Computed values

With DFT (r2SCAN), we obtain for anti-bixbyite Mg3N2 a lattice dilation term of the bandgap temperature coefficient at 300 K of -0.14 meV/K, a lattice expansion contribution to the zero-point renormalization of the band gap of -52 meV and a thermal expansion contribution to the band gap renormalization at 300 K (including zero-point expansion) of -72 meV.

Calculations on alpha-TeO2 (P41212, no. 92) with DFT (r2SCAN) yield a temperature coefficient of the band gap at 300 K of -0.84 meV/K, a band gap ZPR of -420 meV, a band-gap renormalisation ΔE_g at T = 300 K of -578 meV, an E_g(300 K) − E_g(0 K) of -158 meV and an average ion-clamped dielectric constant of 5.00. As measured, it has an electronic permittivity of 5.38 (alpha, tetragonal paratellurite, single crystal, along c, 300 K, FT-IR reflectance).

Calculations on BaCuSi2P3 (P21/m, no. 11) with DFT (r2SCAN) yield a temperature coefficient of the band gap at 300 K of -0.14 meV/K, a band gap ZPR of -51 meV, a band-gap renormalisation ΔE_g at T = 300 K of -77 meV, an E_g(300 K) − E_g(0 K) of -26 meV and an average ion-clamped dielectric constant of 9.50.

With DFT (r2SCAN), we obtain for Ga3AlP4 (P-43m, no. 215) a lattice dilation term of the bandgap temperature coefficient at 300 K of 0.02 meV/K, a lattice expansion contribution to the zero-point renormalization of the band gap of 7 meV and a thermal expansion contribution to the band gap renormalization at 300 K (including zero-point expansion) of 9 meV.

Calculations on Cu2AlBSe4 (I-4, no. 82) with DFT (r2SCAN) yield a phonon-induced slope of E_g(T) at 300 K without thermal expansion of -0.18 meV/K, a zero-point vibrational correction to the bandgap without lattice expansion of -52 meV and an electron-phonon renormalization of the band gap at 300 K (fixed lattice) of -85 meV.

With DFT (r2SCAN), we obtain for BaSb2O6 (P-31m, no. 162) a lattice dilation term of the bandgap temperature coefficient at 300 K of -0.12 meV/K, a lattice expansion contribution to the zero-point renormalization of the band gap of -49 meV and a thermal expansion contribution to the band gap renormalization at 300 K (including zero-point expansion) of -68 meV.

With DFT (r2SCAN), we obtain for InSiTe3 (P-31m) a phonon-induced slope of E_g(T) at 300 K without thermal expansion of -0.19 meV/K, a zero-point vibrational correction to the bandgap without lattice expansion of -33 meV and an electron-phonon renormalization of the band gap at 300 K (fixed lattice) of -78 meV.

Calculations on LiNbO3-type ZnSnO3 (R3c) with DFT (r2SCAN) yield a lattice dilation term of the bandgap temperature coefficient at 300 K of -0.18 meV/K, a lattice expansion contribution to the zero-point renormalization of the band gap of -54 meV and a thermal expansion contribution to the band gap renormalization at 300 K (including zero-point expansion) of -85 meV.

With DFT (r2SCAN), we obtain for Al2BiSb (I-42d) a phonon-induced slope of E_g(T) at 300 K without thermal expansion of -0.32 meV/K, a zero-point vibrational correction to the bandgap without lattice expansion of -36 meV and an electron-phonon renormalization of the band gap at 300 K (fixed lattice) of -111 meV.

With DFT (r2SCAN), we obtain for cubic double perovskite Ba2ZnWO6 a phonon-induced slope of E_g(T) at 300 K without thermal expansion of -0.57 meV/K, a zero-point vibrational correction to the bandgap without lattice expansion of -479 meV and an electron-phonon renormalization of the band gap at 300 K (fixed lattice) of -564 meV.

With DFT (r2SCAN), we obtain for Mg(BF4)2 (C2/m) a phonon-induced slope of E_g(T) at 300 K without thermal expansion of -1.34 meV/K, a zero-point vibrational correction to the bandgap without lattice expansion of -1172 meV and an electron-phonon renormalization of the band gap at 300 K (fixed lattice) of -1427 meV.

With DFT (r2SCAN), we obtain for InGa7N8 (Cm) a phonon-induced slope of E_g(T) at 300 K without thermal expansion of -0.26 meV/K, a zero-point vibrational correction to the bandgap without lattice expansion of -174 meV and an electron-phonon renormalization of the band gap at 300 K (fixed lattice) of -218 meV.

Calculations on Cu2ZnSiSe4 (Pmn21, no. 31) with DFT (r2SCAN) yield a phonon-induced slope of E_g(T) at 300 K without thermal expansion of -0.14 meV/K, a zero-point vibrational correction to the bandgap without lattice expansion of -42 meV and an electron-phonon renormalization of the band gap at 300 K (fixed lattice) of -67 meV.

Calculations on Sr2ZnSbN (P21/m, no. 11) with DFT (r2SCAN) yield a temperature coefficient of the band gap at 300 K of -0.12 meV/K, a band gap ZPR of -66 meV, a band-gap renormalisation ΔE_g at T = 300 K of -85 meV, an E_g(300 K) − E_g(0 K) of -19 meV and an average ion-clamped dielectric constant of 8.10.

With DFT (r2SCAN), we obtain for SrGa2Se4 (Cccm, no. 66) a lattice dilation term of the bandgap temperature coefficient at 300 K of 0.06 meV/K, a lattice expansion contribution to the zero-point renormalization of the band gap of 4 meV and a thermal expansion contribution to the band gap renormalization at 300 K (including zero-point expansion) of 18 meV.

Calculations on MgCdTe2 (Pmn21, no. 31) with DFT (r2SCAN) yield a phonon-induced slope of E_g(T) at 300 K without thermal expansion of -0.54 meV/K, a zero-point vibrational correction to the bandgap without lattice expansion of -59 meV and an electron-phonon renormalization of the band gap at 300 K (fixed lattice) of -192 meV.

Calculations on MgB4 (Pnma, no. 62) with DFT (r2SCAN) yield a phonon-induced slope of E_g(T) at 300 K without thermal expansion of -0.16 meV/K, a zero-point vibrational correction to the bandgap without lattice expansion of -88 meV and an electron-phonon renormalization of the band gap at 300 K (fixed lattice) of -113 meV.

Calculations on GaAl7N8 (Cm, no. 8) with DFT (r2SCAN) yield a temperature coefficient of the band gap at 300 K of -0.50 meV/K, a band gap ZPR of -428 meV, a band-gap renormalisation ΔE_g at T = 300 K of -495 meV, an E_g(300 K) − E_g(0 K) of -67 meV and an average ion-clamped dielectric constant of 4.30.

With DFT (r2SCAN), we obtain for AgInS2 (R-3m, no. 166) a lattice dilation term of the bandgap temperature coefficient at 300 K of 0.21 meV/K, a lattice expansion contribution to the zero-point renormalization of the band gap of 12 meV and a thermal expansion contribution to the band gap renormalization at 300 K (including zero-point expansion) of 58 meV.

With DFT (r2SCAN), we obtain for YAB (YAl3(BO3)4) (R32, no. 155) a lattice dilation term of the bandgap temperature coefficient at 300 K of -0.03 meV/K, a lattice expansion contribution to the zero-point renormalization of the band gap of -30 meV and a thermal expansion contribution to the band gap renormalization at 300 K (including zero-point expansion) of -32 meV.

Calculations on MgInAlF6 (P312, no. 149) with DFT (r2SCAN) yield a lattice dilation term of the bandgap temperature coefficient at 300 K of 0.12 meV/K, a lattice expansion contribution to the zero-point renormalization of the band gap of 29 meV and a thermal expansion contribution to the band gap renormalization at 300 K (including zero-point expansion) of 54 meV.

Calculations on Ca2SnO4 (Pbam) with DFT (r2SCAN) yield a phonon-induced slope of E_g(T) at 300 K without thermal expansion of -0.69 meV/K, a zero-point vibrational correction to the bandgap without lattice expansion of -456 meV and an electron-phonon renormalization of the band gap at 300 K (fixed lattice) of -560 meV.

With DFT (r2SCAN), we obtain for PtGeSe (Pca21, no. 29) a lattice dilation term of the bandgap temperature coefficient at 300 K of -0.09 meV/K, a lattice expansion contribution to the zero-point renormalization of the band gap of -13 meV and a thermal expansion contribution to the band gap renormalization at 300 K (including zero-point expansion) of -32 meV.

Calculations on BeSiP2 (I-42d, no. 122) with DFT (r2SCAN) yield a phonon-induced slope of E_g(T) at 300 K without thermal expansion of -0.26 meV/K, a zero-point vibrational correction to the bandgap without lattice expansion of -94 meV and an electron-phonon renormalization of the band gap at 300 K (fixed lattice) of -138 meV.

With DFT (r2SCAN), we obtain for tetragonal BaMoO4 a lattice dilation term of the bandgap temperature coefficient at 300 K of 0.01 meV/K, a lattice expansion contribution to the zero-point renormalization of the band gap of -1 meV and a thermal expansion contribution to the band gap renormalization at 300 K (including zero-point expansion) of 2 meV.

Calculations on half-Heusler TiCoSb with DFT (r2SCAN) yield a temperature coefficient of the band gap at 300 K of -0.35 meV/K, a band gap ZPR of -78 meV, a band-gap renormalisation ΔE_g at T = 300 K of -143 meV, an E_g(300 K) − E_g(0 K) of -65 meV and an average ion-clamped dielectric constant of 18.40.

With DFT (r2SCAN), we obtain for chalcopyrite InGaP2 a lattice dilation term of the bandgap temperature coefficient at 300 K of -0.08 meV/K, a lattice expansion contribution to the zero-point renormalization of the band gap of -31 meV and a thermal expansion contribution to the band gap renormalization at 300 K (including zero-point expansion) of -39 meV.

Calculations on CdZn4Se4S (Imm2, no. 44) with DFT (r2SCAN) yield a phonon-induced slope of E_g(T) at 300 K without thermal expansion of -0.37 meV/K, a zero-point vibrational correction to the bandgap without lattice expansion of -69 meV and an electron-phonon renormalization of the band gap at 300 K (fixed lattice) of -152 meV.

Calculations on AgCu3In4Te8 (P1, no. 1) with DFT (r2SCAN) yield a lattice dilation term of the bandgap temperature coefficient at 300 K of -0.10 meV/K, a lattice expansion contribution to the zero-point renormalization of the band gap of -13 meV and a thermal expansion contribution to the band gap renormalization at 300 K (including zero-point expansion) of -30 meV.

With DFT (r2SCAN), we obtain for perovskite BaSnO3 a phonon-induced slope of E_g(T) at 300 K without thermal expansion of -0.17 meV/K, a zero-point vibrational correction to the bandgap without lattice expansion of -255 meV and an electron-phonon renormalization of the band gap at 300 K (fixed lattice) of -270 meV.

Calculations on Li7VN4 (P42/nmc, no. 137) with DFT (r2SCAN) yield a lattice dilation term of the bandgap temperature coefficient at 300 K of -0.15 meV/K, a lattice expansion contribution to the zero-point renormalization of the band gap of -47 meV and a thermal expansion contribution to the band gap renormalization at 300 K (including zero-point expansion) of -73 meV.

With DFT (r2SCAN), we obtain for In2AsP (I-42d, no. 122) a temperature coefficient of the band gap at 300 K of -0.29 meV/K, a band gap ZPR of -53 meV, a band-gap renormalisation ΔE_g at T = 300 K of -111 meV, an E_g(300 K) − E_g(0 K) of -58 meV and an average ion-clamped dielectric constant of 11.00.